First-principles data

ordered W<sub>0.75</sub>Mo<sub>0.25</sub>O<sub>3</sub> [No. 75], (001) in-plane biaxial strain of -1.5%, no out-of-plane cell relaxation
functional: PBEsol
computed bandgap energy: 0.81 eV

Pt<sub>3</sub>TeSe<sub>5</sub> [No. 156]
functional: PBE+D3(BJ)
cell parameter a: 3.824 angstrom
lattice parameter c: 14.49 angstrom
density ρ: 10.02 g/cm3
⟨d<sub>NN</sub>⟩: 2.555 angstrom

MgAl<sub>3</sub> [No. 65], under biaxial strain of +1.5% in the (001) plane
functional: PBE
DOS near E<sub>F</sub> (about ±0.2 eV): 0.410 states/eV per atom
average of the two in-plane principal stresses (tension taken as positive): 1.352 GPa

MnFePd<sub>3</sub>Ni<sub>3</sub> [No. 38]
functional: r2SCAN
total magnetic moment per atom: 1.30 μ_B/atom

InTe, sheet
functional: LDA
remark: without LO-TO splitting
highest optical phonon frequency at Γ: 210 cm⁻¹

ordered Hf<sub>0.25</sub>Zr<sub>0.25</sub>Ti<sub>0.5</sub>O<sub>2</sub> [No. 82]
functional: GW (G0W0 from PBEsol)
computed bandgap energy: 5.03 eV

CaV<sub>2</sub>O<sub>6</sub> [No. 12], P = 1.5 GPa
functional: PBE
cell parameter a: 10.11 angstrom
lattice parameter b: 3.652 angstrom
lattice parameter c: 7.189 angstrom
density ρ: 3.067 g/cm3
⟨d<sub>NN</sub>⟩: 1.788 angstrom
smallest first-neighbour distance of calcium: 2.330 angstrom
experiment: CaV2O6 (C2/m): a = 10.063, b = 3.674, c = 7.04 Å (powder, synchrotron X-ray diffraction, on the paper's own axes)

InSbTe3 [Immm], on the lattice of BiSbTe3
functional: PBE
computed bandgap energy: 0.00 eV

KLiBi2O6 [R32], -3% uniaxial strain along [1-100]
functional: CHGNet 0.3.0+D3(BJ) (machine-learned potential)
mean atomic volume: 13.6 Å3/atom

CuNbP2 [R-3m]
functional: PET-MAD-S 1.6 (machine-learned potential)
remark: doubtful: it relaxed to a cell whose proportions differ from the given one's by over 8%; without LO-TO splitting
highest optical phonon frequency at Γ: 346 cm⁻¹

Ba<sub>2</sub>ZrPbO<sub>6</sub> [No. 123], under biaxial strain of +0.5% in the (110) plane
functional: PBE
mean atomic volume: 15.7 Å3/atom

ordered Mg<sub>0.5</sub>Zn<sub>0.5</sub>SiO<sub>3</sub> [No. 8]
functional: optB88-vdW
remark: doubtful
directionally averaged hole effective mass (harmonic mean): 2.101 m₀

FeLa2BiO6 [R-3], +1.6% uniaxial strain along [1-100], other dimensions held
functional: PBEsol
total magnetic moment per atom: 0.50 μ_B/atom

A15 Cr<sub>3</sub>Ge
functional: PBEsol
ΔH<sub>f</sub>: -0.17 eV/atom

ordered CsPbCl<sub>1.5</sub>Br<sub>1.5</sub> [No. 115], under biaxial strain of +3% in the (001) plane
functional: PBE
cell parameter a: 6.054 angstrom
lattice parameter c: 11.63 angstrom
density ρ: 3.997 g/cm3
⟨d<sub>NN</sub>⟩: 3.193 angstrom
smallest first-neighbour distance of chlorine: 2.819 angstrom
longest Cl bond length in the first coordination shell: 3.027 angstrom

Rb<sub>2</sub>CaHfSe<sub>4</sub> [No. 12], +1.2% axial strain in the [100] direction
functional: PBEsol
longest Rb bond length in the first coordination shell: 3.425 angstrom
average lateral strain: -0.300 %

ordered Sc<sub>0.5</sub>In<sub>0.5</sub>N [No. 141]
functional: SevenNet-0+D3(BJ) (machine-learned potential)
mean atomic volume: 12.0 Å3/atom

RuO<sub>4</sub> [No. 15], under biaxial strain of +0.75% in the (100) plane
functional: HSEsol
computed bandgap energy: 3.50 eV

RbSbO<sub>2</sub> [No. 15]
functional: HSE06@PBE
computed bandgap energy: 3.19 eV

Ta<sub>2</sub>NbC<sub>3</sub> [No. 71]
functional: MACE-MPA-0 (machine-learned potential)
ΔH<sub>f</sub>: -0.61 eV/atom

Ti<sub>2</sub>HfCN<sub>2</sub> [No. 156]
functional: rSCAN
DOS near E<sub>F</sub> (about ±0.4 eV): 0.331 states/eV per atom

RbCdSb [No. 129], (001) in-plane biaxial strain of +2.4%, no out-of-plane cell relaxation
functional: PBEsol
average of the two in-plane principal stresses (tension taken as positive): 1.257 GPa

Pd<sub>6</sub>Ge<sub>2</sub>Si [No. 174]
functional: r2SCAN
mean atomic volume: 14.8 Å3/atom

D022 TiAl3 [I4/mmm], -3% biaxial strain in the (001) plane
functional: PBEsol
computed bandgap energy: 0.00 eV
experiment: unstrained TiAl3 (phase not stated): band gap = 0 eV (metallic, no gap)

In2Ga5AlP8 [P3m1], +3% uniaxial strain along [1-100]
functional: PBEsol
computed minimum direct band gap: 0.408 eV

ordered Cd<sub>0.5</sub>Zn<sub>0.5</sub>Te [No. 160], (0001) in-plane biaxial strain of +2%, no out-of-plane cell relaxation
functional: PBE+rVV10L
directionally averaged hole effective mass (harmonic mean): 0.161 m₀

TiGeSi<sub>2</sub>O<sub>8</sub> [No. 156], P = 5 GPa
functional: r2SCAN
remark: doubtful
electron effective mass: 5.18 m₀

YScGaN<sub>3</sub> [No. 156], (0001) in-plane biaxial strain of -3.6%, no out-of-plane cell relaxation
functional: PBEsol
computed bandgap energy: 0.56 eV

NbMoN2 [P-3m1]
functional: PET-OMAD-S (machine-learned potential)
softest optical mode frequency at q = 0 (negative if unstable): 177.2 cm⁻¹

CuIn<sub>2</sub>Al<sub>3</sub>O<sub>8</sub> [No. 8]
functional: PBEsol
largest local magnetic moment (spin contribution): 0.073 μB

TiWTaC3 [P3m1]
functional: PET-OMAD-S (machine-learned potential)
ΔH<sub>f</sub>: -0.55 eV/atom

MgZn2O3 [Cm], +1.2% biaxial strain in the (100) plane
functional: PBEsol
computed minimum direct band gap: 1.332 eV
experiment: MgZn2O3 (alloy, P63mc): band gap = 3.99 eV (film, optical transmission)